Computed values

Compound & Space group & Case & Theory & Remark & Result & measured \\
\hline
perovskite YTiO$_3$ & - & - & rVV10 & - & ΔH$_f$ -3.43 eV per atom & - \\
trigonal caesium antimony chloride & P321 & - & DFT (PBE) & - & volume per atom 36.2 Å^3/atom & volume 33.68 Å³/atom (diffraction) \\
orthorhombic europic fluoride & - & - & optB88-vdW & - & calculated VBM–CBM gap 0.00 eV & - \\
tetragonal Ti$_2$Ag & I4/mmm & structure from r2SCAN relaxation & RPA & from hcp Ti & ΔH$_f$ -0.06 eV per atom & formation enthalpy -6.901 kJ/mol (powder, direct synthesis calorimetry) \\